According to GGA-PBEsol, rhombohedral sodium acid fluoride (space group R-3m) (remark: without LO-TO splitting) has a highest phonon wavenumber at q = 0 (without LO–TO splitting) of 1845 1/cm. Experiment gives it a highest zone-centre phonon of 1500 cm⁻¹ (A2u, HF2 asymmetric stretch, broad band, vibrational and neutron spectroscopy).
According to SevenNet-0 (machine-learned potential), tetragonal TiZrCN (space group P4/mmm) (+3% uniaxial strain along [100], other dimensions held) (remark: without LO-TO splitting) has a highest phonon wavenumber at q = 0 (without LO–TO splitting) of 511 1/cm.
According to MACE-MPA-0 (machine-learned potential), orthorhombic Hf4Zr3Mn (space group Pmm2) (remark: without LO-TO splitting) has a highest phonon wavenumber at q = 0 (without LO–TO splitting) of 159 1/cm.
At the PET-OMat-S (machine-learned potential) level, a freestanding sheet of germanium(II) selenide (-3% biaxial strain in its plane) (remark: without LO-TO splitting) shows a highest phonon wavenumber at q = 0 (without LO–TO splitting) of 224 1/cm.
At the GGA-PBEsol level, pyrochlore Hg2Nb2O7 (+1% biaxial strain in the (001) plane, other dimensions held) (remark: without LO-TO splitting) shows a highest phonon wavenumber at q = 0 (without LO–TO splitting) of 848 1/cm.
According to DFT-LDA, rhombohedral copper thiogallate (space group R-3m) (remark: without LO-TO splitting) has a highest phonon wavenumber at q = 0 (without LO–TO splitting) of 289 1/cm. As measured, CuGaS2 (chalcopyrite, I-42d) has a highest zone-centre phonon of 372 cm⁻¹ (Raman spectroscopy).
According to GGA-PBEsol, a freestanding sheet of ZrSnSe3Te (remark: without LO-TO splitting) has a highest phonon wavenumber at q = 0 (without LO–TO splitting) of 247 1/cm.
According to GGA-PBE, monoclinic Ge3C (space group C2/m) (remark: without LO-TO splitting) has a highest phonon wavenumber at q = 0 (without LO–TO splitting) of 878 1/cm.
At the MACE-MPA-0 (machine-learned potential) level, cubic BaHg (space group Pm-3m) (on the lattice of SrHg) (remark: without LO-TO splitting) shows a highest phonon wavenumber at q = 0 (without LO–TO splitting) of 83 1/cm.
At the BLYP level, Fe3Ge (space group Pm-3m) (remark: without LO-TO splitting) shows a highest phonon wavenumber at q = 0 (without LO–TO splitting) of 279 1/cm.
At the DFT-LDA level, trigonal In2GaAsSb2 (space group P3m1) (at 6 GPa) (remark: without LO-TO splitting) shows a highest phonon wavenumber at q = 0 (without LO–TO splitting) of 246 1/cm.
According to GGA-PBE, a freestanding sheet of ferrous telluride (remark: without LO-TO splitting) has a highest phonon wavenumber at q = 0 (without LO–TO splitting) of 275 1/cm.
At the SevenNet-0 (machine-learned potential) level, monoclinic Hf4CN (space group P2/c) (remark: without LO-TO splitting) shows a highest phonon wavenumber at q = 0 (without LO–TO splitting) of 567 1/cm.
At the r2SCAN+rVV10 level, rhombohedral niobium(IV) oxide (space group R-3m) (remark: without LO-TO splitting) shows a highest phonon wavenumber at q = 0 (without LO–TO splitting) of 552 1/cm.
At the GGA-PBEsol level, HfZrTi2N4 (space group Pmmm) (remark: without LO-TO splitting) shows a highest phonon wavenumber at q = 0 (without LO–TO splitting) of 626 1/cm.
At the GGA-PBE level, trigonal ordered In0.5Ga0.5N (space group P3m1) (+1% biaxial strain in the (0001) plane) (remark: without LO-TO splitting) shows a highest phonon wavenumber at q = 0 (without LO–TO splitting) of 610 1/cm.
At the GGA-PBE level, cubic Mg4ZrN4 (space group P-43m) (+0.5% biaxial strain in the (001) plane) (remark: without LO-TO splitting) shows a highest phonon wavenumber at q = 0 (without LO–TO splitting) of 640 1/cm.
According to SevenNet-l3i5 (machine-learned potential), ZrHf3O8 (space group Cm) (remark: without LO-TO splitting) has a highest phonon wavenumber at q = 0 (without LO–TO splitting) of 760 1/cm.
At the GGA-PBEsol level, ZrO2 (space group P42/nmc) (+1.2% uniaxial strain along [001]) (remark: without LO-TO splitting) shows a highest phonon wavenumber at q = 0 (without LO–TO splitting) of 639 1/cm. Experiment gives unstrained ZrO2 (tetragonal, P42/nmc) a highest zone-centre phonon of 648 cm⁻¹ (powder, Raman spectroscopy).
At the SevenNet-l3i5 (machine-learned potential) level, KSnF3 (space group Pm-3m) (remark: without LO-TO splitting) shows a highest phonon wavenumber at q = 0 (without LO–TO splitting) of 154 1/cm.
At the PET-MAD-S 1.6+D3(BJ) (machine-learned potential) level, monoclinic ordered BiSbSe1.5Te1.5 (space group Cm) (at 4.5 GPa) (remark: without LO-TO splitting) shows a highest phonon wavenumber at q = 0 (without LO–TO splitting) of 201 1/cm.
According to MACE-MPA-0 (machine-learned potential), Ca2ZrSnO6 (space group Fm-3m) (remark: without LO-TO splitting) has a highest phonon wavenumber at q = 0 (without LO–TO splitting) of 824 1/cm.
According to MACE-MPA-0 (machine-learned potential), cubic Ni4TiSnO8 (space group F-43m) (remark: not the ground state; without LO-TO splitting) has a highest phonon wavenumber at q = 0 (without LO–TO splitting) of 648 1/cm.
According to GGA-PBEsol, SnSiO4 (space group Cmmm) (remark: without LO-TO splitting) has a highest phonon wavenumber at q = 0 (without LO–TO splitting) of 826 1/cm.
At the DFT-LDA level, trigonal Ge2Ga2S5 (space group P-3m1) (remark: without LO-TO splitting) shows a highest phonon wavenumber at q = 0 (without LO–TO splitting) of 324 1/cm.
At the PET-OMAD-S (machine-learned potential) level, hexagonal close-packed elemental rubidium (remark: without LO-TO splitting) shows a highest phonon wavenumber at q = 0 (without LO–TO splitting) of 56 1/cm.
At the GGA-PBEsol level, C11b TaNi2 (remark: without LO-TO splitting) shows a highest phonon wavenumber at q = 0 (without LO–TO splitting) of 257 1/cm.
At the PET-OMAD-S (machine-learned potential) level, BiNb2SbS4 (space group P-3m1) (remark: without LO-TO splitting) shows a highest phonon wavenumber at q = 0 (without LO–TO splitting) of 411 1/cm.
At the MACE-MPA-0 (machine-learned potential) level, trigonal ordered CdS0.5Se0.5 (space group P3m1) (+3% biaxial strain in the (11-20) plane, other dimensions held) (remark: without LO-TO splitting) shows a highest phonon wavenumber at q = 0 (without LO–TO splitting) of 217 1/cm.
According to GGA-PBEsol, 2H-copper indium oxide (space group P6_3/mmc) (+1% uniaxial strain along [0001]) (remark: without LO-TO splitting) has a highest phonon wavenumber at q = 0 (without LO–TO splitting) of 696 1/cm. Experiment gives unstrained CuInO2 (3-layer polytype, R-3m) a highest zone-centre phonon of 678 cm⁻¹ (powder, Raman).
According to MACE-MPA-0 (machine-learned potential), monoclinic InAg7O4 (space group P2/m) (remark: without LO-TO splitting) has a highest phonon wavenumber at q = 0 (without LO–TO splitting) of 496 1/cm.
At the GGA-PBE level, cubic perovskite barium metatitanate (remark: without LO-TO splitting) shows a highest phonon wavenumber at q = 0 (without LO–TO splitting) of 452 1/cm. Measurements on BaTiO3 (P4mm) find a highest zone-centre phonon of 519 cm⁻¹ (polycrystal, Raman).